First-principles data

## KTe3O6F (R-3), neutral K vacancy, 44-atom cell
r²SCAN+D4 results
remark: doubtful: the moment doesn't fit the electron count, so bands are partly filled on this k-mesh
net spin magnetization integrated over the cell: 0.557 Bohr magnetons
largest local spin magnetic moment μ_spin: 0.018 Bohr magnetons

## Ca₅Mg₄Y(110) surface (P4/mmm), film 8.2 angstroms in thickness
HSE results
remark: doubtful
DOS near E_F (about ±0.2 eV): 0.802 states/eV per atom

## P₃Pd₄Sr₂ (I4̄m2)
r²SCAN results
DOS near E_F (about ±0.2 eV): 0.439 states/eV per atom

## Ca₃GeIn₃Pd₂(101̄0) surface (P6̄2m), film 6.6 angstroms in thickness
GGA-PBEsol results
remark: doubtful
DOS near E_F (about ±0.2 eV): 0.534 states/eV per atom

## GeHfNi(010) surface (Pnma), film 7.7 angstroms in thickness
HSE results
remark: doubtful: it includes the strain energy of another functional's geometry
E_surf: 2.36 J/m^2

## Al₃GaN₄ (P2₁), point defect In_{Ga}, 1/4 substitution
RS-DDH+SOC results
calculated widest band gap in the vicinity of the Fermi level: 5.158 eV
calculated electronic gap between occupied and empty levels: 5.158 eV
experimental value: Al3GaN4 (alloy, P63mc): band gap = 5.2 eV (film, doped, 295 K, photoluminescence)

## Mg₂S₃SeTe₄Zn₆ (Fmm2)
GGA-PBEsol results
average volume per atom: 24.7 Å³ per atom

## Ca₃O₅Si (P6₃mc), point defect F_{O} (site 3 of 3), 1/20 substitution
HSE results
calculated widest band gap in the vicinity of the Fermi level: 2.648 eV
calculated electronic gap between occupied and empty levels: 1.351 eV
net spin magnetization integrated over the cell: 1 Bohr magnetons
largest local spin magnetic moment μ_spin: 0.063 Bohr magnetons

## BFe₆GeSi (P6̄)
HSE results
remark: doubtful: it includes the strain energy of another functional's geometry
E_form: -0.07 eV/atom

## Li4Rh2AlGa (P-4m2)
PBEsol+DMFT results
maximum PM-phase persistent d-shell moment: 0.032 Bohr magnetons
instantaneous d-shell moment (maximum over sites): 1.066 Bohr magnetons
m*/m_band: 1.048

## Co5Ni4Cu2Ag (Cm)
MACE-MPA-0 (machine-learned potential) results
remark: doubtful: the cells may differ in a second way, such as a distortion that only some of them made, so their differences needn't come from the stated change
energy relative to the composition-weighted average of Co₅Ni₄Cu₃ and Co₅Ni₄Ag₃ in their Cm forms: 25.15 meV per atom

## YSc2Ir3 (P4/mmm), (110) surface, 4.6 Å film
MGGAC results
remark: doubtful
DOS near E_F (about ±0.2 eV): 0.355 states/eV per atom